According to Boltzmann equation in PBEsol, orthorhombic perovskite barium hafnium sulfide (temperature: 100) has a directionally averaged lattice thermal conductivity κl at 100 K from the phonon BTE with PBEsol force constants of 4.92 W/m·K, a lattice thermal conductivity along the least conductive direction at 100 K (BTE, PBEsol) of 4.35 W/m·K, a ratio of κph in the most conductive direction to that in the least conductive (100 K, Boltzmann equation, PBEsol) of 1.20, a PBEsol-BTE average phonon linewidth normalized by frequency at 100 K of 1.20 % and a coherence fraction κC/κL at 100 K (PBEsol, BTE) of 3.75 %.
At the HSE06 level, MgS3Zn2 (Cmc21, #36) shows a calculated min. direct gap of 3.78 eV, a D_calc of 3.33 g/cm^3 and an energy relative to competing phases of 11 meV/atom.
At the r2SCAN level, B2SiV5 T2 phase shows a mean atomic volume of 11.1 Å3/atom. Experiment gives it a volume of 11.38 Å³/atom (diffraction).
At the r2SCAN level, Al3Co2 (P-3m1, #164) (remark: the magnetic order is undecided) shows a magnetic moment of 0.21 μ_B/atom.